crystal  symmetry  case  theory  remark  result  measured
VGeSi  No. 22  +1.6% biaxial strain in the (010) plane  PBE  -  volume 14.1 Å³ per atom  -
Ti$_2$STe$_3$  No. 156  on the lattice of Mo2STe3  rev-vdW-DF2  -  mean distance to the nearest neighbour 2.639 Å; mean distance from the Ti site to its 6 nearest neighbours 2.673 Å  -
W$_3$Ti  No. 12  -1% uniaxial strain along [010]  PBEsol  -  density of states within about 0.2 eV of the Fermi level 0.670 states/eV per atom; energy relative to the unstrained cell 1.289 meV/atom; uniaxial stress, positive in tension -2.796 GPa  -
RuTeSe  No. 31  -  PBE  -  volume 21.7 Å³ per atom  -
WTi$_3$Si$_4$  No. 47  -  PBEsol  -  density of states within about 0.2 eV of the Fermi level 0.586 states/eV per atom  -
CuLi$_2$Sb  No. 216  +1% biaxial strain in the (001) plane  PET-MAD-S 1.6+D3(BJ) (machine-learned potential)  -  energy relative to the unstrained cell 0.628 meV/atom; mean in-plane stress, positive in tension 0.691 GPa  -
WTiO4  P-421m  +4.5% biaxial strain in the (001) plane  PBE  -  calculated band gap 0.00 eV  -
Bi$_2$OsFeI$_2$  No. 10  -  SevenNet-0 (machine-learned potential)  without LO-TO splitting  highest zone-center phonon 159 cm⁻¹  -
Re$_2$Sn$_2$SeTe$_7$  No. 156  -  rVV10  -  formation energy 0.16 eV per atom  -
Hf$_2$ZrBa$_3$O$_9$  No. 164  -  HSE06@PBE  -  calculated band gap 5.19 eV  -
Mo2RhNiAl4  R-3m  -  r²SCAN  -  density of states within about 0.2 eV of the Fermi level 0.926 states/eV per atom  -
CuNbO3  R-3c  -  LDA  -  electron effective mass 0.50 electron masses  -
Ag  No. 225  -1% uniaxial strain along [001]  PET-OMat-S (machine-learned potential)  -  energy relative to the unstrained cell 0.146 meV/atom; uniaxial stress, positive in tension -0.257 GPa  -
WVO$_5$  No. 107  at 2.5 GPa  r²SCAN  -  density of states within about 0.2 eV of the Fermi level 0.310 states/eV per atom  -
hexagonal CdTe  No. 186  -0.5% uniaxial strain along [1-100]  bond-order (force field)  -  volume 34.0 Å³ per atom  unstrained CdTe (F-43m): volume = 34.01 Å³/atom (diffraction)
MnPdNi6  P4/mmm  -  PBE  -  density of states within about 0.2 eV of the Fermi level 1.417 states/eV per atom; spin polarisation near the Fermi level -50.70 %; largest spin moment on one atom 3.213 μB  -